DFT results

CHGNet 0.3.0 (machine-learned potential) run on FeCoSi (Pnma), pressure: 2.5 GPa finished: volume per atom = 10.6 Å³/atom
HSE06+D3(BJ) run on tribromofluoromethane (Pnma) finished: volume per atom = 26.1 Å³/atom
PET-OMat-S (machine-learned potential) run on Ag₂CdGeSeTe₃ (Cm), Cm atomic arrangement with 50% mixed pairs finished: volume per atom = 31.7 Å³/atom
r²SCAN run on NpAsS (P4/nmm) finished: volume per atom = 21.5 Å³/atom
rev-vdW-DF2 run on WTa₃Te₈ (P-6m2), pressure: 8 GPa finished: volume per atom = 23.2 Å³/atom
GGA-PBEsol run on TaNiPt (C2/m) finished: volume per atom = 14.5 Å³/atom
PET-OMat-S (machine-learned potential) run on MnCo3Ni2 (Amm2) finished: volume per atom = 10.8 Å³/atom
rVV10 run on molybdenum diselenide (C2/m), (100) in-plane biaxial strain of +0.75% finished: volume per atom = 21.7 Å³/atom
GGA-PBEsol run on MgCd₂SSe₂ (Imm2) finished: volume per atom = 26.2 Å³/atom
PET-OMat-S (machine-learned potential) run on Nb₂Pd₇ (C2/m) finished: volume per atom = 16.1 Å³/atom
MEAM (force field) run on Mg₂Y₃ (P4/mmm), pressure: 1.5 GPa finished: volume per atom = 27.0 Å³/atom
SevenNet-0 (machine-learned potential) run on LiSr2AuO4 (P4/mmm), +1% biaxial strain in the (001) plane finished: volume per atom = 14.7 Å³/atom
GGA-PBEsol run on Ru₂Co₈Ni (C2/m) finished: volume per atom = 10.9 Å³/atom
PET-OMAD-S (machine-learned potential) run on manganese (P6₃/mmc), pressure: 10 GPa finished: volume per atom = 10.0 Å³/atom; vs observed: Mn (I-43m) at ambient pressure: volume 12.21 Å³/atom (298 K, diffraction)
MACE-MPA-0 (machine-learned potential) run on HgBe₃S₃Te (P3m1) finished: volume per atom = 19.4 Å³/atom
PET-OMAD-S (machine-learned potential) run on Pb5S2Se2Te (C2/m), -0.75% uniaxial strain along [010] finished: volume per atom = 28.2 Å³/atom